chalcopyrite MgSiAs2 (I-42d) was studied in GGA-PBEsol, where its V/N equals 23 Å3/atom.
monoclinic Y$_{2}$OS$_{2}$ (P2$_{1}$/c, #14) was studied in HSE06 hybrid DFT, where its V/N equals 19 Å3/atom. Measurements on Y2OS2 (P21/c) find a volume of 19.20 Å³/atom (293 K, diffraction).
orthorhombic Ca$_{2}$MgTe$_{3}$ (Immm, #71) was studied in HSE06 hybrid DFT, where its calculated E$_{g}$ (direct) equals 2.744 eV and its harmonic mean of the directional hole effective masses equals 0.344 m0.
Within MS-B86bl, tetragonal W$_{3}$Ru$_{2}$Ni (P4/mmm, #123) is found to have a V/N of 14 Å3/atom.
Within revTPSS, monoclinic AlTeS (P2$_{1}$/c, #14) (remark: doubtful) is found to have a DOS near E$_{F}$ (about ±0.4 eV) of 0.192 states/eV per atom.
Within PBEsol+DMFT, tetragonal Co$_{4}$Pt$_{5}$Cd (P4/mmm, #123) (cell parameters taken from Co$_{4}$Pt$_{5}$Zn) is found to have a largest long-lived d-shell local moment in the paramagnetic state of 1.165 Bohr magnetons, a maximum equal-time d-shell moment of 1.761 Bohr magnetons and a QP mass enhancement of 2.539.
Within SG4, tetragonal ordered Pt$_{3}$Al$_{0.5}$In$_{0.5}$ (P4/mmm, #123) (P4/mmm ordering, 33% unlike pairs) is found to have a DOS near E$_{F}$ (about ±0.4 eV) of 0.617 states/eV per atom and an energy per atom referenced to the Fm$\bar{3}$m atomic arrangement of -22.34 meV per atom.
rhombohedral Sc$_{2}$SiS (R$\bar{3}$m, #166) was studied in HSE06 hybrid DFT, where its calculated bandgap energy equals 0.0 eV.